First-principles data

gallium aluminum oxide GaAlO3 in R-3c by PBE+D3(BJ) → ΔHf -2.42 eV/atom
zinc-blende InAs, uniaxial strain ε = -2% along [001] by PBE+D3(BJ)+SOC → cell volume per atom 28.9 A^3/atom; vs experimental value: unstrained InAs (F-43m): volume 27.79 Å³/atom (diffraction)